DFT results

CdZn5O6 (space group Cm)
functional: r2SCAN meta-GGA
volume: 12.5 Å³/atom

orthorhombic FeTaS4 (space group No. 65), +1% (001) biaxial strain
functional: DFT (PBE)
density of states within about 0.4 eV of the Fermi level: 0.639 states/eV per atom
largest spin moment on one atom: 1.450 μB
energy relative to the unstrained cell: 1.636 meV/atom
mean in-plane stress, positive in tension: 1.432 GPa

CuBiTeSe (space group Pmc21)
functional: r2SCAN meta-GGA
remark: doubtful: the gap is so narrow that the bands may be crossed or inverted
calculated smallest direct gap: 0.785 eV

orthorhombic Si5CGe4 (space group No. 44), +1% (001) biaxial strain
functional: GFN1-xTB (tight binding)
energy relative to the unstrained cell: 1.658 meV/atom
mean in-plane stress, positive in tension: 1.298 GPa

hexagonal TiMo3Te8 (space group No. 187)
functional: DFT-LDA
density of states within about 0.4 eV of the Fermi level: 0.297 states/eV per atom

tetragonal RuCoPt2Si8 (space group No. 99)
functional: MACE-MPA-0 (machine-learned potential)
lowest optical phonon at the zone centre (negative if imaginary): 31.43 cm⁻¹

rhombohedral Zn2Sn2C3 (space group No. 160), in the Cd2Sn2C3 lattice
functional: r2SCAN+rVV10
calculated band gap: 0.00 eV

wurtzite magnesium selenide (space group No. 186), +4.5% biaxial strain in (11-20), no Poisson relaxation
functional: DFT (PBEsol)
energy relative to the unstrained cell: 31.06 meV/atom
mean in-plane stress, positive in tension: 4.039 GPa

cubic LAO (space group No. 221), uniaxially strained by -1% along [110]
functional: DFT (PBE)
remark: without LO-TO splitting
highest zone-center phonon: 658 cm-1

tetragonal CaPd2As2 (space group No. 139)
functional: r2SCAN meta-GGA
remark: doubtful: it includes the strain energy of another functional's geometry
formation energy: -0.79 eV/atom

tetragonal PTO (space group No. 99), uniaxially strained by +3.6% along [001]
functional: DFT (PBE)
energy relative to the unstrained cell: 1.769 meV/atom
uniaxial stress, positive in tension: 1.150 GPa

GeBiSbTe4, 2D sheet
functional: optB88-vdW
formation energy: -0.10 eV/atom

orthorhombic lithium orthotitanate (Li4TiO4) (space group No. 63)
functional: DFT-LDA
calculated band gap: 4.64 eV

tetragonal BaTiO3 (space group P4mm), +0.8% biaxial strain in the (100) plane
functional: rigid-ion Morse (force field)
remark: doubtful; without LO-TO splitting
highest zone-center phonon: 643 cm-1
lab value: unstrained BaTiO3 (tetragonal perovskite, P4mm): highest zone-centre phonon = 520 cm⁻¹ (powder, 300 K, Raman spectroscopy)

AlB5N6 (space group P31m)
functional: PET-OMat-S+D3(BJ) (machine-learned potential)
volume: 6.5 Å³/atom

trigonal TiCuAl (space group No. 156)
functional: DFT (PBE)
remark: doubtful: differences from other cells or methods may come from unequal k-meshes, smearings or other settings
bulk modulus: 105 GPa